Computed values

| Formula | Symmetry | Case | Theory | Remark | Theoretical lowest direct bandgap [eV] | experiment |
|---|---|---|---|---|---|---|
| spinel tritin tetranitride | Fd-3m | using the r²SCAN-relaxed structure | PBEsol-1/2 | - | 1.99 | band gap 1.55 eV (γ, spinel) |
| beryllium orthosilicate | R-3 | - | r²SCAN0 | - | 9.22 | band gap 8.5 eV (single crystal, 300 K, estimate from VUV reflection and luminescence excitation spectra) |
| cobalt diphosphide | P2$_{1}$/c | using the r²SCAN-relaxed structure | HISS | - | 0.79 | band gap 0.34 eV (powder, temperature dependence of resistivity) |
| Eu1 Ga2 Se4 | Fddd | - | r²SCAN+D3 | - | 0.33 | - |
| PbCl2-type barium dibromide | - | structure relaxed with r2SCAN+rVV10 | CAM-B3LYP | - | 8.30 | - |
| Ni1 Sb1 Y1 | F-43m | - | r²SCAN+rVV10, corrected for spin-orbit coupling | - | 1.18 | - |
| strontium diazide | Fddd | - | B3LYP | - | 5.30 | - |
| rock salt strontium monosulfide | Fm-3m | - | HSEsol | - | 3.81 | smallest direct gap 4.83 eV (NaCl type, single crystal, 2 K, direct gap at X point) |
| Bi1 Ge1 Rb1 S4 | P2$_{1}$/c | - | rev-vdW-DF2 | - | 1.80 | - |
| tetragonal scheelite bismuth vanadium tetraoxide | I4$_{1}$/a | using the r²SCAN-relaxed structure | HSE06 hybrid DFT | - | 3.37 | - |
| Bi4 Ge1 Te7 | P-3m1 | - | HSE06 hybrid DFT | - | 1.29 | band gap 0.21 eV (powder, temperature dependence of resistivity in the intrinsic region) |
| dysprosium sesquisulfide | Pnma | - | r²SCAN0 | 4f levels left out | 2.40 | band gap 1.77 eV (orthorhombic) |
| 2H-MoSe2 | P63/mmc | - | vdW-DF-cx | - | 1.46 | smallest direct gap 1.42 eV (bulk) |
| rubidium dihydrogen orthophosphate | I-42d | - | r²SCAN0 | - | 8.46 | - |
| B3 Cd4 Lu1 O10 | Cm | - | HSE06 hybrid DFT | - | 3.85 | - |
| mercury difluoride | Fm-3m | - | rev-vdW-DF2 | - | 0.83 | - |
| Cs3Bi2Br9 | P-3m1 | - | HSE06 hybrid DFT | - | 3.32 | optical gap 2.66 eV (powder, diffuse reflectance) |
| Ga1 Gd4 S9 Sb1 | Aea2 | using the r²SCAN-relaxed structure | LC-ωPBE | - | 7.96 | band gap 2.41 eV (orthorhombic) |
| ZrCl4 | P2/c | - | DFT-LDA | - | 3.37 | - |
| Mg3 N4 Si1 Sr1 | I4$_{1}$/a | - | HSE06 hybrid DFT | - | 4.15 | - |
| Mo3 Ni2 O8 | P6$_{3}$mc | - | optB86b-vdW | - | 0.19 | - |
| α-caesium chloride | Pm-3m | - | revTPSS | - | 5.51 | band gap 8.3 eV |
| Ga2 Ge1 S6 Sn1 | Fdd2 | structure relaxed with r2SCAN+rVV10 | PBE0 | - | 2.90 | - |
| alpha-BaZn$_{2}$As$_{2}$ | Pnma | - | rev-vdW-DF2 | - | 0.24 | - |
| holmium vanadate | I4$_{1}$/amd | - | BEEF-vdW | 4f levels left out | 2.91 | band gap 3.79 eV (optical absorption) |
| chalcopyrite silver gallium disulfide | - | - | PBE0 | - | 2.91 | band gap 2.76 eV (chalcopyrite) |
| wurtzite beryllium monoxide | P6$_{3}$mc | - | LAK | - | 8.88 | band gap 10.5 eV (300 K, average over anisotropy) |
| thallium selenide iodide | P4/mnc | structure relaxed with r2SCAN+rVV10 | G0W0 from r²SCAN, plus r²SCAN's shift by spin-orbit coupling | - | 2.23 | band gap 1.86 eV (tetragonal, direct) |
| bismuthyl iodate | Pca2$_{1}$ | structure relaxed with r2SCAN+rVV10 | HISS | - | 4.40 | - |
| lead bromide fluoride | P4/nmm | - | DFT-LDA | - | 2.35 | - |
| I1 S1 Sc1 | Pmmn | structure relaxed with r2SCAN+rVV10 | mBJ | - | 2.22 | - |
| barium titanium germanate | Cmm2 | - | r²SCAN+D4 | - | 4.58 | - |